DFT results

tetragonal Na$_5$LiSb$_2$ (space group P-4m2)
functional: a fit to the RPA's screening (on r2SCAN's bands)
range-separation parameter μ: 1.02 Å⁻¹

monoclinic OsAsTe (space group P2$_1$/c)
functional: DFT-r2SCAN
volume: 20.1 Å³/atom

rhombohedral Tl$_6$SnI$_{10}$ (space group R3)
functional: DD-r2SCANH with spin-orbit coupling
excess of the smallest direct bandgap over the fundamental bandgap at the DD-r2SCANH level: 0.05 eV

ThCr2Si2-type ScCo$_2$Si$_2$
functional: DFT-PBE
heat of formation: -0.79 eV per atom

cubic MgNiP (space group P2$_1$3)
functional: DFT-r2SCAN
theoretical density: 4.16 g/cc
formation energy with respect to competing phases: 139 meV atom⁻¹
cohesive energy: 3.78 eV per atom
DOS at E$_F$: 0.23 per eV per atom

tetragonal HfGeS (space group P4/nmm)
functional: DFT-r2SCAN
theoretical density: 9.02 g/cc
formation energy with respect to competing phases: -42 meV atom⁻¹
cohesive energy: 5.58 eV per atom
DOS at E$_F$: 0.13 per eV per atom
experiment: density 9.09 g/cm³ (tetragonal, X-ray density)

high-temperature tetragonal La$_2$NiO$_4$, double counting: following, kelvin: 600
functional: PBEsol+DMFT at 600 K
magnetic-ion contribution to the states at the poorer edge of the DMFT gap (0 if there is no gap or a wide band sets it): 0.0 %

orthorhombic caesium bromide (space group Cmcm)
functional: HSEsol
volume: 41.9 Å³/atom

orthorhombic Pd$_2$In (space group Pnma)
functional: the RPA on formation and cohesion (on PBEsol's orbitals)
remark: from fcc In
RPA formation energy: -0.59 eV per atom
experiment: formation enthalpy -181.2 kJ/mol, or -0.6261 eV/atom (powder, 320 K, liquid-tin solution calorimetry)

tetragonal Mg$_4$Pd$_3$Bi (space group P4/mmm)
functional: DFT-r2SCAN
theoretical E$_{gap}$: 0.00 eV

inverse spinel dizinc stannate (space group Imma)
functional: DD-r2SCANH with spin-orbit coupling
excess of the smallest direct bandgap over the fundamental bandgap at the DD-r2SCANH level: 0.00 eV

tetragonal chromium thiobromide (space group P4$_2$/mmc)
functional: DFT-PBE
volume: 22.0 Å³/atom

monoclinic vanadium(IV) fluoride (space group P2$_1$/c), bands: r2scan
functional: constrained RPA (on r2SCAN's bands without spin)
cRPA Hubbard U for the frontier d bands: 3.7 eV
U_cRPA/W for the frontier d states: 3.77
energy needed to transfer an electron from one ion to another, normalized by its orbitals' broadening from hopping: 3.69

Ca2RhH5 (space group P4/nmm)
functional: DFT-HSE06
theoretical minimum direct band gap: 1.40 eV

La2MgIrO6 (space group P21/c)
functional: DFT-r2SCAN
volume: 12.4 Å³/atom

tetragonal CsCoO$_2$ (space group I4/mmm)
functional: a learned potential, on a structure that the potential relaxed and DFT didn't
MLIP-relaxed volume (no DFT relaxation): 21.51 Å³/atom
E$_f$ (MLIP energy and geometry, not DFT-relaxed): -1.313 eV per atom
MLIP energy above competing phases (MLIP-relaxed structure, no DFT relaxation): 136 meV atom⁻¹

monoclinic PbLu$_2$Se$_4$ (space group P2/m)
functional: PBEsol, Reuss's bound at 300 K
bulk modulus in the Reuss approximation at 300 K calculated with the PBEsol functional: 45.1 GPa

tetragonal lithium tetrahydroxyborate (space group I-4)
functional: DFT-HSE06
theoretical E$_{gap}$: 7.35 eV

tetragonal Sc$_2$Ir$_5$BeB$_2$ (space group P4/mbm)
functional: DFT-PBE
net spin moment: 0.00 μ_B/atom

orthorhombic Cs$_2$TeSe$_4$ (space group Cmcm)
functional: DFT-r2SCAN
heat of formation: -0.77 eV per atom

monoclinic copper(II) chloroaluminate (space group P2$_1$/c)
functional: DFT-r2SCAN
heat of formation: -1.49 eV per atom

Li2MgCo3O8 (space group C2/m)
functional: r2SCAN+U
remark: the magnetic order is undecided
maximum on-site magnetic moment: 1.02 μB
μ_0M_s: 0.09 T
E(lowest non-FM order) − E(FM): -3 meV per magnetic atom

monoclinic Ca(HSO$_4$)$_2$·H$_2$O (space group C2/c)
functional: r2SCAN+rVV10
heat of formation: -1.63 eV per atom

(SOF2)(CSF4) (space group P1)
functional: r2SCAN+D4
heat of formation: -1.48 eV per atom

rhombohedral Lu$_2$AgTaO$_6$ (space group R3)
functional: r2SCANh
heat of formation: -3.06 eV per atom

cubic CsRbSe (space group F-43m)
functional: DFT-HSE06
theoretical minimum direct band gap: 3.16 eV

alpha-CsReO4 (space group I41/amd)
functional: DFT-r2SCAN
theoretical density: 4.94 g/cc
formation energy with respect to competing phases: 10 meV atom⁻¹
cohesive energy: 5.31 eV per atom
experiment: CsReO4 (orthorhombic H0_4, Pnma): density 4.99 g/cm³

orthorhombic K$_2$CuTaSe$_4$ (space group Fddd)
functional: DFT-r2SCAN
net spin moment: 0.00 μ_B/atom

Tl2SiS3 (space group P-1)
functional: rev-vdW-DF2
theoretical density: 5.60 g/cc
formation energy with respect to competing phases: -13 meV atom⁻¹
experiment: density 5.62 g/cm³ (triclinic, calculated from lattice parameters, X-ray)

tetragonal BaRh$_6$Sb$_4$ (space group I4mm)
functional: DFT-r2SCAN
net spin moment: 0.00 μ_B/atom

tetragonal Sc$_4$CSb$_2$ (space group I4/mmm)
functional: DFT-r2SCAN
theoretical E$_{gap}$: 0.00 eV

monoclinic TlCuHfTe$_3$ (space group P2$_1$/m)
functional: r2SCAN+rVV10
net spin moment: 0.00 μ_B/atom